According to DFT-r2SCAN, rock-salt cadmium(II) sulfide (+1.5% uniaxial strain along [001]) (remark: without LO-TO splitting) has a highest phonon wavenumber at q = 0 (without LO–TO splitting) of 148 cm⁻¹. As measured, CdS (F-43m) has a highest zone-centre phonon of 246 cm⁻¹ (film, 4.1 nm, 100 K, in situ resonant Raman).
At the PET-OMat-S (machine-learned potential) level, GaO (Immm) (+4.5% biaxial strain in the (001) plane) shows an energy relative to the unstrained structure of 36.22 meV/atom and an avg. in-plane stress (+ = tension) of 8.615 GPa.
At the DFT-HSE06 level, rhombohedral CoNi₃ (R3̄m) (+0.8% biaxial strain in the (0001) plane) shows a total magnetic moment per atom of 1.08 μ_B/atom. In the lab, unstrained CoNi3 (alloy, Fm-3m) shows a saturation moment per atom of 0.9625 μB (magnetic induction).
At the DFT-r2SCAN level, tetragonal BaGa₂Te₄ (P4/nbm) shows a hole effective mass (harmonic mean over directions) of 0.647 m_e.
At the DFT-PBEsol level, monoclinic MgAlSiN₃ (P2₁) shows a calculated direct gap E_g,dir of 4.291 eV.
According to DFT-r2SCAN, trigonal silver aluminum disulfide (P3m1) (-1.5% biaxial strain in the (0001) plane) has a lowest zone-center optical phonon frequency (negative if imaginary) of 34.28 cm⁻¹, an ε_∞ (isotropic average) of 6.905, a polarization-averaged long-wavelength refractive index of 2.628 and a n_e − n_o of 0.221. In experiments on unstrained AgAlS2 (chalcopyrite, I-42d), the refractive index is 2.3.
At the LC-ωPBE level, trigonal Be₃Hg₂ZnSe₆ (P3m1) shows an atomic volume of 21.0 Å³/atom.
According to DFT-PBEsol, Fe2CoSn3 (Cmmm) has a lowest zone-center optical phonon frequency (negative if imaginary) of 86.42 cm⁻¹.
At the LAK level, orthorhombic ordered Zn₀.₅Cd₀.₅At₂ (P222₁) (2 + 2 superlattice) shows a calculated band-gap energy of 1.96 eV.
At the PET-OMat-S (machine-learned potential) level, tetragonal B₃N₂P (I4̄m2) (+1.5% uniaxial strain along [100]) shows an atomic volume of 7.8 Å³/atom.
According to TPSS, fluorite-type platinum dialuminide (+2.4% uniaxial strain along [111]) has a density of states N(E) averaged over approximately E_F ± 0.2 eV of 0.394 states/eV per atom, an average Fermi velocity of 9.904 10⁵ m/s, an energy relative to the unstrained structure of 3.897 meV/atom and a uniaxial stress σ (positive in tension) of 2.710 GPa.
According to DFT (LDA), tetragonal FrInO₂ (I4̄2d) has a hole effective mass (harmonic mean over directions) of 3.014 m_e.
According to PET-OMat-S (machine-learned potential), orthorhombic NbVPt₈ (Cmmm) (on the lattice of NbVAu8) has a lowest zone-center optical phonon frequency (negative if imaginary) of 31.80 cm⁻¹.
At the DFT-r2SCAN level, Rb2PdF5 (P4/mmm) (+2.4% biaxial strain in the (100) plane, other dimensions held) (remark: without LO-TO splitting) shows a highest phonon wavenumber at q = 0 (without LO–TO splitting) of 538 cm⁻¹.
According to DFT-r2SCAN, tetragonal MgNa₂SnTe₄ (I4̄) (remark: doubtful: it relaxed to a cell whose proportions differ from the given one's by over 8%) has an atomic volume of 37.5 Å³/atom.
According to DFT-HSE06, monoclinic Na₂YBiTe₃Se (Pm) has a formation energy from the elements of -1.15 eV atom⁻¹.
According to rev-vdW-DF2, InAu2Sb (Pm) (+1.5% uniaxial strain along [010]) has a density of states N(E) averaged over approximately E_F ± 0.2 eV of 0.414 states/eV per atom, an average Fermi velocity of 8.711 10⁵ m/s, an energy relative to the unstrained structure of 0.782 meV/atom and a uniaxial stress σ (positive in tension) of 0.531 GPa.
At the vdW-DF-C09 level, KAuSe (Cmcm) (remark: doubtful: it relaxed to a cell whose proportions differ from the given one's by over 8%) shows an electron band mass of 0.36 m_e.
According to rVV10, orthorhombic hydrogen fluoride (Cmc2₁) (at 1 GPa) (remark: doubtful: two programs disagree under rVV10) has an atomic volume of 8.2 Å³/atom.
At the DFT-PBEsol level, trigonal YGa₄AlN₆ (P3m1) shows a static dielectric constant κ of 11.7.
At the PET-OMat-S (machine-learned potential) level, orthorhombic Al₅PBi₂Sb₂ (Imm2) shows a bulk elastic modulus of 49 GPa.
According to DFT (LDA), monoclinic Cd₃PbSn₂Se₄Te₂ (C2) (remark: doubtful: it includes the strain energy of another functional's geometry) has a formation energy from the elements of -0.37 eV atom⁻¹.
At the DFT (LDA) level, monoclinic Sr₄SeSBr₄ (C2/m) (remark: doubtful: it includes the strain energy of another functional's geometry) shows a mixing energy relative to Sr₂SeBr₂ and Sr₂SBr₂ in the R3̄m structure of 2.212 meV/atom.
According to DFT-HSE06, orthorhombic Sc₄As₃Se (Cmmm) (on the lattice of Sc4As3S) has a density of states N(E) averaged over approximately E_F ± 0.2 eV of 0.189 states/eV per atom.